DFT results

Mg4SeTe3 (space group P3m1) (+1.5% biaxial strain in the (0001) plane) was studied in HSE06@PBE, where its calculated VBM–CBM gap equals 2.7 eV.

Within LDA, ordered AlP0.5As0.5 (space group No. 31) is found to have a calculated VBM–CBM gap of 1.2 eV.

MgSiN2 (space group P3m1) was studied in HSE03, where its calculated VBM–CBM gap equals 2.7 eV. In the lab, MgSiN2 (wurtzite-type superstructure, orthorhombic, Pna21) shows a band gap of 5.6 eV (powder, X-ray absorption and emission spectroscopy).

Within HSE06@PBE, SnMgO2 (space group P4mm) is found to have a calculated VBM–CBM gap of 2.4 eV.

Within PBE, Cs2BrI (space group P4/mmm) is found to have a calculated VBM–CBM gap of 3.7 eV.

Within HSE06, a sheet of InBiPBr (+4% biaxial strain in its plane) (remark: doubtful: the gap is so narrow that the bands may be crossed or inverted) is found to have a calculated VBM–CBM gap of 0.1 eV.

MgBrI (space group No. 156) was studied in GW (G₀W₀@PBE), where its calculated VBM–CBM gap equals 4.9 eV.

Within PBE+D3(BJ), SrCaCd4Bi4 (space group P2/m) (-1.5% biaxial strain in the (001) plane) is found to have a calculated VBM–CBM gap of 0.0 eV.

Within PBEsol, ordered In0.5Ga0.5N (space group No. 156) (+1% (0001) biaxial strain) is found to have a calculated VBM–CBM gap of 0.3 eV. Measurements on In0.5Ga0.5N (alloy, wurtzite, P63mc) find a band gap of 1.75 eV (film, 295 K, optical absorption).

Within PBE+D3(BJ), PbSnAs2 (space group No. 160) (remark: doubtful: the gap is so narrow that the bands may be crossed or inverted) is found to have a calculated VBM–CBM gap of 0.1 eV.

Within GW (G₀W₀@PBE), RbMg2AsSe (space group No. 119) is found to have a calculated VBM–CBM gap of 1.5 eV.

CoSb (space group No. 194) (in the unit cell of CoAs) was studied in LDA, where its calculated VBM–CBM gap equals 0.0 eV.